Simulation summary

| crystal | space group | system | functional | remark | result | experimental value |
|---|---|---|---|---|---|---|
| tetragonal PbZrN$_2$ | I$\bar{4}$2d, no. 122 | on the lattice of BaZrN2 | HSE06 | - | calculated band gap 1.43 eV | - |
| tetragonal LiAgAlInS$_4$ | I$\bar{4}$, no. 82 | +0.75% shear strain between [001] and [100] | HSE06 | - | calculated band gap 3.01 eV | - |
| ferroelectric thiourea (CH$_4$N$_2$S) | - | - | LDA | - | calculated smallest direct gap 3.234 eV | - |
| PdAg2Sn4 | R-3m | - | PBEsol | - | density of states within about 0.2 eV of the Fermi level 0.427 states/eV per atom | - |
| trigonal Co$_5$Ni$_2$Si$_2$Ge$_2$ | P3m1, no. 156 | +2% uniaxial strain along [11-20] | PBEsol | - | mean transverse strain -0.654 % | - |
| tetragonal Sb$_2$InSn | P4/mmm, no. 123 | - | PET-OMAD-S (machine-learned potential) | - | lowest optical phonon at the zone centre (negative if imaginary) 14.65 cm⁻¹ | - |
| SrNb2O6 | P-31m | - | r²SCAN | - | volume 14.4 Å³/atom | SrNb2O6 (P21/c): volume = 13.18 Å³/atom (diffraction) |
| IrMn7 | Fm-3m | - | PBEsol | doubtful | density 10.80 g/cm³; mean distance to the nearest neighbour 2.503 Å; lattice constant a 7.079 Å; mean distance from the Mn site to its 12 nearest neighbours 2.503 Å | - |